Simulation summary

Experiment gives Mn2Ga2S5 (P-3m1) a band gap of 1.58 eV (powder, diffuse reflectance).
Q: What does HSE06 give for Mn2Ga2S5 (P-3m1)?
A: The computed electronic band gap is 1.54 eV.

Q: What does HSE06 give for BiGeF₅ (P1)?
A: The computed electronic band gap is 5.27 eV.

Task: estimate the r2SCAN result for Mg2GaSn2 (Cmc21).
Answer: computed electronic band gap 0.00 eV

Q: What does HSE06 give for La₅Y₃Te₈ (R3̄m)?
A: The computed electronic band gap is 0.00 eV.

Q: What does r2SCAN give for Pa₂ZnAl₃ (P6₃/mmc)?
A: The computed electronic band gap is 0.00 eV.

When Nb2O5 (phase not stated) is measured, the band gap is 3.4 eV (approximate).
Q: What does HSE06 give for Nb₂O₅ (niobia) (C2)?
A: The computed electronic band gap is 3.28 eV.

Task: estimate the HSE06 result for C5H4CdN2O5 (P21/c).
Answer: computed electronic band gap 4.13 eV

Q: What does GW (G0W0 from r2SCAN) give for NbVO₅ (P4/nmm)?
A: The computed electronic band gap is 3.40 eV.